Simulation summary

Q: What does r²SCAN+rVV10 give for Pd (palladium)?
A: The volume per atom is 14.7 Å³/atom.
In experiments on it, the volume is 14.75 Å³/atom (diffraction).

Q: What does WC give for In₂GaAl₂P₅ (indium gallium aluminum phosphide) (Cm, #8) (-3% (010) biaxial strain)?
A: The volume per atom is 21.7 Å³/atom.

Q: What does vdW-DF-cx give for intermetallic ZrIn (Pm-3m, #221)?
A: The volume per atom is 21.9 Å³/atom.

Task: estimate the DFT-LDA result for B31 nickel monosilicide (-2.4% (010) biaxial strain).
Answer: volume per atom 11.2 Å³/atom
Measurements on unstrained NiSi (Pnma) find a volume of 12.15 Å³/atom (diffraction).

Task: estimate the DFT (r2SCAN) result for intermetallic Li₂InCd (Fm-3m, #225) (under 2 GPa).
Answer: volume per atom 17.4 Å³/atom

Task: estimate the DFT-LDA result for rock-salt PbTe (Fm-3m).
Answer: volume per atom 32.8 Å³/atom
In experiments on PbTe (Fm-3m), the volume is 33.61 Å³/atom (298 K, diffraction).

Task: estimate the SevenNet-l3i5 (machine-learned potential) result for ZrSi₂O₆ (C222, #21).
Answer: volume per atom 17.6 Å³/atom

Task: estimate the DFT (PBE) result for intermetallic Pr₂Mn₁₅Ga₂ (R-3m, #166).
Answer: volume per atom 14.0 Å³/atom

Q: What does DFT (PBE) give for CdSnN₂ (cadmium tin nitride) (P3m1, #156) (under 3 GPa)?
A: The volume per atom is 16.0 Å³/atom.

Q: What does MEAM (force field) give for FeCo4Ni3 (P-4m2)?
A: The volume per atom is 11.2 Å³/atom.

Q: What does DFT (PBEsol) give for HfZrSn₂O₈ (hafnium zirconium tin oxide) (P422, #89)?
A: The volume per atom is 11.1 Å³/atom.

Task: estimate the DFT (PBE) result for Nd₂Cr₂RuGe₅ (neodymium chromium ruthenium germanide) (Ibam, #72).
Answer: volume per atom 18.6 Å³/atom

Q: What does DFT (PBE) give for Cs₄BaBr₆ (cesium barium bromide) (R-3c, #167) (+2.4% strain applied along the [11-20] axis)?
A: The volume per atom is 48.1 Å³/atom.

Task: estimate the DFT (PBEsol) result for HfZrO₄ (HZO) (P4/mmm, #123).
Answer: volume per atom 10.7 Å³/atom

Q: What does DFT (PBEsol) give for intermetallic TaNbCo₄ (F-43m, #216) (+2% strain applied along the [001] axis)?
A: The volume per atom is 12.4 Å³/atom.

Q: What does DFT (PBEsol) give for In₂GaAlAs₄ (indium gallium aluminum arsenide) (R3m, #160)?
A: The volume per atom is 25.5 Å³/atom.

Task: estimate the PET-OMat-S (machine-learned potential) result for WMoO₆ (tungsten molybdenum oxide) (Pmm2, #25) (+1% (010) biaxial strain).
Answer: volume per atom 14.6 Å³/atom

Q: What does PET-OMat-S+D3(BJ) (machine-learned potential) give for Cd₂Ti₂P₃Cl₃ (C2/m, #12)?
A: The volume per atom is 20.5 Å³/atom.

Task: estimate the PBE+D3 result for CuAu-type InGaP₂.
Answer: volume per atom 23.3 Å³/atom

Task: estimate the optB88-vdW result for Sc6InN7 (R-3m) (at 6 GPa).
Answer: volume per atom 11.4 Å³/atom

Q: What does PET-OMat-S (machine-learned potential) give for Nb₄AlN₅ (niobium aluminum nitride) (C2/m, #12) (-3% (100) biaxial strain)?
A: The volume per atom is 10.2 Å³/atom.

Q: What does r²SCAN+rVV10 give for intermetallic AgCuPdSn (R3m, #160)?
A: The volume per atom is 16.0 Å³/atom.

Task: estimate the rVV10 result for Pb₂FeTaO₆ (lead iron tantalate) (Pmm2, #25) (remark: not the ground state).
Answer: volume per atom 13.3 Å³/atom

Task: estimate the DFT (PBEsol) result for MgCdAsCl (P-6m2, #187).
Answer: volume per atom 25.0 Å³/atom